formula & symmetry & functional & remark & result & experiment \\
\hline
TiTaGe$_2$Sb$_2$ & #99 & r2SCAN meta-GGA & - & shear modulus 87.2 GPa; E 211 GPa; Poisson's ratio (μ) 0.21; mass density 9.05 g/cm^3; B 122 GPa; universal anisotropy index A^U 0.14 & - \\
Ho2CoIn8 & P4/mmm & r2SCAN meta-GGA & - & E$_{form}$ -0.38 eV per atom & - \\
Mo$_5$Rh$_6$Pd & #71 & r2SCAN meta-GGA & - & plasma frequency ω$_p$ 3.78 eV; root-mean-square Fermi velocity 3.58 ×10⁵ m/s; ρ$_0$ × λ 13.9 ×10⁻¹⁶ Ω m²; ħω_p,min 2.90 eV; max. plasma freq. 4.41 eV; resistivity × MFP along the best axis 10.4 ×10⁻¹⁶ Ω m² & - \\
Ba2Mg12Pt7 & P-6 & r2SCAN meta-GGA & - & shear modulus 26.9 GPa; E 71.5 GPa; Poisson's ratio (μ) 0.33; mass density 7.42 g/cm^3; B 70.6 GPa; universal anisotropy index A^U 0.05 & - \\
KInZrF6 & P-31c & r2SCAN meta-GGA & - & ⟨V$_{Bader}$⟩(K) 21.3 Å3; ⟨V$_{Bader}$⟩(In) 31.8 Å3; ⟨V$_{Bader}$⟩(Zr) 9.9 Å3; ⟨V$_{Bader}$⟩(F) 17.9 Å3 & - \\
Na$_3$Sc$_2$TiTe$_6$ & #12 & r²SCAN+rVV10 & - & magnitude of the Ti quadrupole coupling constant 43.5 MHz; highest zero-field quadrupole resonance frequency of the Ti nuclei 9.25 MHz & - \\
Ti$_2$Sn & #194 & r2SCAN meta-GGA & metallic, and in good metals electrons carry most of the heat & B/G 1.82; compressional wave velocity 5.69 km s⁻¹; transverse sound velocity 3.20 km s⁻¹; average speed of sound 3.56 km s⁻¹; Debye temperature θ$_D$ 404 K; amorphous limit of the lattice thermal conductivity 0.97 W m⁻¹ K⁻¹ & - \\
AuCu3-type YIn3 & Pm-3m & r2SCAN meta-GGA & - & volume 24.6 Å³/atom & volume 24.33 Å³/atom (diffraction) \\
Pr$_2$BiO$_2$ & #139 & r2SCAN meta-GGA & - & imaginary part of the dielectric constant due to interband transitions at 0.5 eV 5.4; imaginary part of the dielectric constant due to interband transitions at 0.75 eV 1.3; imaginary part of the dielectric constant due to interband transitions at 1 eV 0.50; imaginary part of the dielectric constant due to interband transitions at 1.25 eV 0.25; imaginary part of the dielectric constant due to interband transitions at 1.5 eV 0.22; imaginary part of the dielectric constant due to interband transitions at 2 eV 0.13 & - \\
RbCdRhF$_6$ & #74 & r2SCAN meta-GGA & - & mean net atomic charge of Rb from Bader analysis 0.95 e; mean net atomic charge of Cd from Bader analysis 1.51 e; mean net atomic charge of Rh from Bader analysis 1.68 e; mean net atomic charge of F from Bader analysis -0.69 e & - \\
Pd4Cu3Ga2 & P-3m1 & r2SCAN meta-GGA & - & D(E$_F$) 0.19 per eV per atom & - \\
LaPdSn & P-62m & r2SCAN meta-GGA & - & volume-specific absorption cross-section σ$_{abs}$/V of a small sphere in H₂O (400–700 nm) 15 μm²/μm³; volume-specific absorption cross-section σ$_{abs}$/V of a small sphere in H₂O (700–1350 nm) 4.0 μm²/μm³ & - \\
Na$_3$MnAs$_2$ & #72 & r2SCAN meta-GGA & - & D(E$_F$) 0.22 per eV per atom & - \\
Ti$_7$NbN$_8$ & #225 & r2SCAN meta-GGA & - & L* 91; redness (a*) -5; b* (CIELAB color) 36; CIE 1976 a,b chroma 37 & - \\
MnVS4 & C2/m & r²SCAN+rVV10 & - & imaginary part of the dielectric constant due to interband transitions at 0.5 eV 29; imaginary part of the dielectric constant due to interband transitions at 0.75 eV 17; imaginary part of the dielectric constant due to interband transitions at 1 eV 9.4; imaginary part of the dielectric constant due to interband transitions at 1.25 eV 9.8; imaginary part of the dielectric constant due to interband transitions at 1.5 eV 11; imaginary part of the dielectric constant due to interband transitions at 2 eV 12 & - \\
AcUS$_4$ & #15 & r²SCAN+rVV10 & - & E$_{form}$ -1.91 eV per atom & - \\